Calculated properties

La1 Rh1 S3 (Pnma) by DFT-PBE → net spin moment 0.00 μB/atom
H6 In1 Na1 Rb2 (Fm-3m) by DFT-PBEsol → net spin moment 0.00 μB/atom
Be1 Ir1 Zr1 (P-62m) by DFT-r2SCAN → net spin moment 0.00 μB/atom
Ca5 Ru9 Si4 (R-3m) by DFT-r2SCAN → net spin moment 0.14 μB/atom
PbS2O7 (lead pyrosulfate) (C2) by r2SCANh → net spin moment 0.00 μB/atom
ordered Mg0.8Cd0.2S (I-4) by HSEsol → net spin moment 0.00 μB/atom
La3Rh3CdPb2 (Amm2) by DFT-r2SCAN → net spin moment 0.00 μB/atom
Al1 Ir2 Lu6 (Immm) by DFT-r2SCAN → net spin moment 0.00 μB/atom
Sr2Fe2O5 (Fdd2) by r2SCAN+U → net spin moment 0.00 μB/atom
Bi1 Cs1 O2 (C2/c) by DFT-r2SCAN → net spin moment 0.00 μB/atom
LiNbO3-type magnesium metatitanate (R3c) by DFT-PBE → net spin moment 0.00 μB/atom
La1 Nb2 O6 V1 (Amm2) by DFT-r2SCAN → net spin moment 0.00 μB/atom
Ag1 Cs2 I1 (R-3m) by DFT-PBE → net spin moment 0.00 μB/atom
I6 Tl3 V1 (R3) by r2SCAN+U+rVV10 (remark: the magnetic order is undecided) → net spin moment 0.20 μB/atom
H1 K1 Mn1 O1 (Cmce) by r2SCAN+rVV10 → net spin moment 0.00 μB/atom
Bi1 Mn3 Rh4 (R-3m) by DFT-PBE → net spin moment 1.74 μB/atom
NbNi2Be (R-3m) by DFT-r2SCAN → net spin moment 0.00 μB/atom
TiSiAs (Pnma) by r2SCAN+rVV10 → net spin moment 0.00 μB/atom
Ba3InSe4Br (I4/mcm) by r2SCAN+rVV10 → net spin moment 0.00 μB/atom
Ga1 Mg1 Sb1 Te1 (P3m1) by r2SCAN+rVV10 → net spin moment 0.00 μB/atom
BaF2 (P31m) by DFT-PBE → net spin moment 0.00 μB/atom
Fe2 Mn1 Sb1 (Fm-3m) by DFT-r2SCAN → net spin moment 0.00 μB/atom
Sr2CoFeO6 (P4/mmm) by DFT-r2SCAN → net spin moment 0.63 μB/atom; vs experimental value: SrFe0.5Co0.5O3 (alloy, Pm-3m): saturation moment per atom 0.6 μB
Y3Co7Ni2 (R3m) by DFT-r2SCAN (remark: the magnetic order is undecided) → net spin moment 0.00 μB/atom